Simulation summary

Li2EuGeS4 (I-42m); r²SCANh; volume: 20.6 Å³ per atom
A15 GaMo₃; vdW-DF-cx; volume: 14.9 Å³ per atom [expt.: volume = 15.05 Å³/atom (45 K, diffraction)]
hcp scandium; DFT (r2SCAN); volume: 24.9 Å³ per atom [expt.: volume = 24.81 Å³/atom (diffraction)]
antiperovskite CMgNi₃; PBE0; volume: 10.8 Å³ per atom
orthorhombic lanthanum ferrite; PBE+U; volume: 12.5 Å³ per atom [expt.: volume = 12.10 Å³/atom (50 K, diffraction)]
ZrCl₄ (zirconium tetrachloride) (P2/c); r²SCAN0; volume: 29.6 Å³ per atom [expt.: volume = 27.82 Å³/atom (diffraction)]
Bi₂CdS₄ (C2/m); rVV10; volume: 25.4 Å³ per atom
α-As₂BaZn₂ (Pnma); rev-vdW-DF2; volume: 23.2 Å³ per atom [expt.: volume = 23.19 Å³/atom (diffraction)]
Ni2MnIn (Fm-3m); r²SCAN+rVV10; volume: 13.5 Å³ per atom [expt.: volume = 13.96 Å³/atom (diffraction)]
BaO₅Sm₂Zn (Pnma); r²SCAN+D3; volume: 14.4 Å³ per atom [expt.: volume = 14.64 Å³/atom (diffraction)]
orthorhombic silver sulfate; vdW-DF-cx; volume: 13.6 Å³ per atom [expt.: volume = 13.40 Å³/atom (diffraction)]
Ba₃Cs₂O₁₄P₄ (P2₁2₁2₁); AM05; volume: 18.0 Å³ per atom [expt.: volume = 17.60 Å³/atom (296 K, diffraction)]
As₂O₅ (arsenic pentoxide) (P2₁2₁2₁); B3LYP; volume: 12.6 Å³ per atom [expt.: volume = 12.07 Å³/atom (diffraction)]
SrAl₂O₄ (strontium aluminate) (P2₁); revTPSS; volume: 13.8 Å³ per atom [expt.: volume = 13.71 Å³/atom (diffraction)]
Rh₃Th₇ (P6₃mc); vdW-DF3-opt2; volume: 26.9 Å³ per atom [expt.: volume = 27.40 Å³/atom (diffraction)]
Ag8GeS6 (Pna21); BEEF-vdW (remark: it relaxed far from the starting structure); volume: 21.6 Å³ per atom [expt.: volume = 19.99 Å³/atom (diffraction)]
tetragonal thallium monoselenide; HSEsol; volume: 27.7 Å³ per atom [expt.: volume = 28.02 Å³/atom (diffraction)]
NiSc (Pm3̄m); LAK; volume: 16.2 Å³ per atom [expt.: volume = 15.94 Å³/atom (diffraction)]
Ge₂Na₂Se₆Zn (I4/mcm); r²SCANh; volume: 26.5 Å³ per atom [expt.: volume = 25.62 Å³/atom (293 K, diffraction)]
calcite-type zinc carbonate; PET-OMat (a learned potential that was trained on PBE), at its own relaxed structure and not DFT's; volume: 9.8 Å³ per atom [expt.: volume = 9.39 Å³/atom (diffraction)]
α-silver gallium oxide (R3̄m), r²SCAN-relaxed geometry; AFQMC (remark: in a supercell of 12 atoms, carried to the infinite crystal by the RPA); volume: 12.1 Å³ per atom [expt.: AgGaO2 (Pna21): volume = 13.59 Å³/atom (293 K, diffraction)]
C40 CrSi2 (P6222); DFT (r2SCAN); volume: 11.6 Å³ per atom [expt.: volume = 12.02 Å³/atom (diffraction)]
L12 Al₃Li; r²SCAN+D4; volume: 15.8 Å³ per atom
CaMg₂ (P6₃/mmc); vdW-DF2; volume: 28.2 Å³ per atom [expt.: volume = 28.74 Å³/atom (293 K, diffraction)]